formula, symmetry, functional, remark, result, experiment
Lu2O2IBr, Pmm2, r2SCAN, -, energy separation to the next band at the valence band maximum 1.35 eV; minimum interband spacing to the next-higher band over near-edge electron states 0.48 eV; minimum energy spacing between the highest and second-highest valence bands near the band edge 1.17 eV; ⟨mh*⟩ parallel to the layers (r²SCAN) 0.63 m_0, -
MoO3, I4mm, r2SCAN+D4, -, V/N 16.0 Å3/atom, "MoO3 (Pnma): volume 12.68 Å³/atom (293 K, diffraction)"
RaHfN2, P4/nmm, r2SCAN, -, magnetic moment per atom 0.00 μ_B/atom, -
RbTl4Te3, P4/mmm, r2SCAN+rVV10, -, V/N 37.7 Å3/atom, -
Sr2MgTeO6, I4/m, "a calculation of effective masses (r2SCAN on HSE06's structure, without spin-orbit coupling)", -, average hole effective mass 1.93 m_0; electron density-of-states effective mass 0.44 m_0; minimum directional electron effective mass 0.42 m_0; heaviest principal electron mass 0.47 m_0; interband spacing to the next-higher band at the electron band edge 2.52 eV; DOS effective mass md* for holes 7.31 m_0, -
TaWSi, P-62m, PBE, -, magnetic moment per atom 0.00 μ_B/atom, -
LiIn3, P63/mmc, "r2SCAN, from the optical spectrum", -, ħω_p (Drude) 7.65 eV, -
ThRuSi2, Cmcm, PBEsol, -, ΔHf -0.81 eV atom⁻¹, -
NbV2, Fd-3m, PBE, -, degree of current spin polarization (negative when minority-spin dominated) 0.0 %, -
sulvanite Cu3VS4, P-43m, r2SCAN+rVV10, without LO-TO splitting, ω_max(Γ) 451 cm-1, -
BiAsTeS2, R3m, "r2SCAN, of the electrons alone, at long wavelengths", -, birefringence Δn 1.150; refractive index 4.330, -
AgCaCl3, Cmcm, r2SCAN, -, computed smallest valence-to-conduction band separation at the same k-point 3.86 eV, -
Ba2Bi3, Immm, "r2SCAN+rVV10, at 300 K with vibrations", -, r2SCAN volume at 300 K including vibrational effects 39.24 Å3/atom, "volume 38.43 Å³/atom (293 K, diffraction)"
KTl4F5, I4/m, r2SCAN, -, V/N 21.4 Å3/atom, -
SrZn2, P6/mmm, r2SCAN, -, V/N 25.0 Å3/atom, SrZn2 (Imma): volume 24.28 Å³/atom (diffraction)
LaRh2Ge2, I4/mmm, PBEsol, -, resistivity ρ at 300 K 25.2 μΩ-cm, -
AgInS2, R-3m, r2SCAN, -, electron band mass 0.36 m_0, -
MgCdS2, Pna21, r2SCAN, -, lowest exciton binding energy including phonon screening 0.0645 eV; ground-state exciton radius with lattice screening 15.2 angstrom; phonon energy at which the cumulative ionic screening reaches 90% of its total 49 meV; relative reduction in the lowest exciton's binding energy due to phonon screening 46 %; ratio Eb/ħω_ph for the direct exciton and the highest-frequency polar phonons 1.32, -
BiF3, Imm2, vdW-DF-cx, -, computed band gap 4.88 eV, -
IrPd6Pt9P2, C2/m, r2SCAN, -, calculated density 16.40 g/cm3; energy above the lowest-energy combination of other phases 39 meV per atom; cohesive energy of the solid 5.17 eV atom⁻¹; DOS at the Fermi level 0.85 per eV per atom, -
ZrBr, R-3m, r2SCAN+rVV10, -, calculated density 5.66 g/cm3; energy above the lowest-energy combination of other phases -55 meV per atom; cohesive energy of the solid 4.91 eV atom⁻¹; DOS at the Fermi level 0.16 per eV per atom, -
CaMgPt2, P4/mmm, r2SCAN, -, flat-surface absorptance averaged over the solar spectrum 29 %; plasmonic figure of merit −ε′/ε″ at 633 nm 1.07; spectral reflectance at 633 nm 73 %; visible light transmission (VLT) at 10 nm film thickness 32 %, -
SrPd4B, Pnma, "r2SCAN, from the optical spectrum", -, ħω_p (Drude) 3.26 eV, -
MgCrHf2N4, I-4m2, "PBEsol, Reuss's bound at 300 K", -, bulk modulus in the Reuss approximation at 300 K calculated with the PBEsol functional 218 GPa, -